Crystal & Space group & Functional & Result & measured \\
\hline
monoclinic La$_{2}$Mo$_{3}$O$_{12}$ & No. 15 & hybrid DFT (HSE06) & computed smallest direct band-gap energy E$_{g}$,dir 5.26 eV; computed band-gap energy (incl. SOC) 5.26 eV; density 4.82 g cm⁻³; signed distance to the hull of all other phases (positive above) 21 meV/atom & band gap = 3.6 eV (crystalline La2Mo3O12 with isolated MoO4 tetrahedra, powder, diffuse reflectance), density = 4.77 g/cm³ (given as specific gravity) \\
triclinic BiRuO$_{5}$ & No. 1 & hybrid DFT (HSE06) & computed smallest direct band-gap energy E$_{g}$,dir 1.28 eV & - \\
rhombohedral CuZnScO$_{3}$ & No. 160 & hybrid DFT (HSE06) & computed smallest direct band-gap energy E$_{g}$,dir 3.91 eV & - \\
hexagonal Mg$_{15}$Zn$_{4}$O$_{19}$ & No. 173 & hybrid DFT (HSE06) & computed smallest direct band-gap energy E$_{g}$,dir 4.60 eV; density 3.44 g cm⁻³; signed distance to the hull of all other phases (positive above) 70 meV/atom & - \\
rhombohedral MgZrN$_{2}$ & No. 166 & DFT (r2SCAN) & computed smallest direct band-gap energy E$_{g}$,dir 2.48 eV & - \\
Zn2Sb6Te4Se5S2 & P-3m1 & hybrid DFT (HSE06) & computed smallest direct band-gap energy E$_{g}$,dir 0.65 eV; computed band-gap energy (incl. SOC) 0.41 eV & - \\
rhombohedral KAcTe$_{2}$ & No. 166 & hybrid DFT (HSE06) & computed smallest direct band-gap energy E$_{g}$,dir 2.98 eV; computed band-gap energy (incl. SOC) 2.20 eV & - \\
AgIn3Sb2Te2 & P-4m2 & hybrid DFT (HSE06) & computed smallest direct band-gap energy E$_{g}$,dir 0.45 eV; computed band-gap energy (incl. SOC) 0.22 eV & - \\
monoclinic Y$_{7}$ScO$_{12}$ & No. 15 & hybrid DFT (HSE06) & computed smallest direct band-gap energy E$_{g}$,dir 5.57 eV; density 4.94 g cm⁻³; signed distance to the hull of all other phases (positive above) 14 meV/atom & - \\
rhombohedral LaYO$_{2}$F$_{2}$ & No. 160 & hybrid DFT (HSE06) & computed smallest direct band-gap energy E$_{g}$,dir 6.15 eV; density 5.69 g cm⁻³; signed distance to the hull of all other phases (positive above) 35 meV/atom & - \\
orthorhombic LaAl$_{2}$N$_{3}$ & No. 36 & hybrid DFT (HSE06) & computed smallest direct band-gap energy E$_{g}$,dir 2.94 eV; computed band-gap energy (incl. SOC) 2.76 eV & - \\
Cs2C2O4 & P21/c & hybrid DFT (HSE06) & computed smallest direct band-gap energy E$_{g}$,dir 5.93 eV & - \\